r²SCAN predicts that the (111) surface of Cu4B9Se9 (P-1) has an ionization energy of 5.59 eV.

r²SCAN predicts that ScB12 (I-42m) has a density of 2.88 g/cm³, a cohesive energy of 6.25 eV/atom and a states at Fermi level of 0.087 per eV per atom. In the lab, ScB12 (tetragonal, I4/mmm) shows a density of 2.89 g/cm³ (X-ray density).

r²SCAN predicts that TaAl3Ga2PbO11 (P63mc, no. 186) has a volume of 10.6 Å³ per atom.

r²SCAN gives Ga2YbN2 (P63/mmc, no. 194) a density of 8.53 g/cm³, an energy above competing phases of 158 meV/atom and a cohesive energy of 4.22 eV/atom.

r²SCAN predicts that In2CuAgS4 (R3m, no. 160) has a shear modulus of 19 GPa and a Young's modulus of 53 GPa.

r2SCAN+rVV10 predicts that α-NbO2 (I41/a, no. 88) has a volume of 11.7 Å³ per atom. When it is measured, the volume is 11.68 Å³/atom (diffraction).

r²SCAN gives LiAgSb2Se4 (P21/m) a calculated band gap of 1.21 eV.

Meep, on r2SCAN gives Zr10Al9C16 (P63/mmc) a wire-grid extinction ratio at 248 nm of 49.9 dB.

r2SCANh gives NbNaO3 (R-3, no. 148) a calculated band gap of 5.40 eV. When NbNaO3 (Pbcm) is measured, the band gap is 3.4 eV (approximate typical value).

HSE predicts that InAuZn2Te4 (I-4, no. 82) has a calculated least direct gap of 1.00 eV.

r2SCAN+U gives PtFeNaO4 (P21/c, no. 14) a shear modulus of 75 GPa and a Young's modulus of 194 GPa.

r²SCAN predicts that Bi4AlGaCs4 (P21/m, no. 11) has a formation energy of -0.47 eV per atom.